## monoclinic (P21/c) ZrO2 with Sc on 6.25% of the cation sites and compensating vacancies on 1.56% of the O sites, clamped to the polar phase's (111) plane at +1% biaxial strain, in its own lowest orientation, one quasi-random Zr30Sc2O63 cell
LDA results
remark: not checked against measurements
energy relative to the polar Pca21 film: 24.1 meV per formula unit

## interstitial O in the subsurface of Ni/Si-terminated NiSi(111), axes b < a < c, the most weakly bound atom of an adsorbed layer of 5.2 O atoms/nm² (4 per cell), with the others left on the surface, most stable site up to 2.15 Å deep
BEEF-vdW on rescaled rev-vdW-DF2 geometries results
remark: the same calculation in rev-vdW-DF2 missed its lab check on pure metals; the layer reconstructs the surface, and other reconstructions may be lower
energy relative to O on the surface: 1.68 eV

## ZrO$_2$ in the monoclinic P21/c phase, Nb substituting on 12.5% of cation sites and N on 6.25% of anion sites, no applied stress, one SQS realization with cell contents Zr$_{28}$Nb$_4$O$_{60}$N$_4$
PBEsol results
remark: not checked against measurements
energy relative to the polar Pca21 phase: -63.1 meV per formula unit

## AlCl3 adsorbed on bare β-Si3N4(0001), coverage 0.67 per nm², intact
r2SCAN+rVV10 in VASP results
remark: not checked against measurements; the surface is metastable, as it has a lower form; at best metastable, as a reacted form is lower in r2SCAN+rVV10
adsorption energy (against half a free Al2Cl6 molecule): -3.53 eV

## FeB-type HfSi (Pnma)
r²SCAN results
lattice constant a: 6.8676 Å
lattice constant b: 3.7711 Å
lattice constant c: 5.2262 Å
experiment: a = 6.889, b = 3.772, c = 5.223 Å (diffraction, on the paper's own axes)

## gas-phase dissociation CH2FCH=CH2⁺ → CH2FCCH2⁺ + H, parent molecule: 3-fluoropropene
ωB97M-V//ωB97X-D3(BJ) results
remark: not checked against measurements
dissociation energy at 0 K: 2.76 eV

## C at the asymmetric 61.9° grain boundary (1 -5 5)/(-7 -1 1) (Σ17) in bcc Mo, lowest-lying configuration found, 1.41 solute atoms nm⁻²
r2SCAN + Landauer transport results
remark: this method missed its lab check on pure metals' clean boundaries
specific resistance added to the clean boundary's: 0.112 fΩ m²
specific resistance: 1.06 fΩ m²
mean electron reflection probability (incident from the (1 -5 5) grain): 54.9 %
mean electron reflection probability (incident from the (-7 -1 1) grain): 57.4 %
Landauer conductance per area: 0.5275 ×10¹⁵ S/m²

## short-circuited CoSi$_2$(110)/Hf$_{0.5}$Zr$_{0.5}$O$_2$(001)/CoSi$_2$(110) capacitor with a ferroelectric Pca2_1 film, abrupt-interface monodomain model, ordered alloy, film thickness of 8 cation sheets, CoSi$_2$ in the fluorite structure epitaxially strained to the film, P vs. cubic fluorite
PBEsol on r2SCAN+rVV10 geometries results
remark: not checked against measurements
out-of-plane electric field in the film (negative if it opposes the polarization): 0.5 MV/cm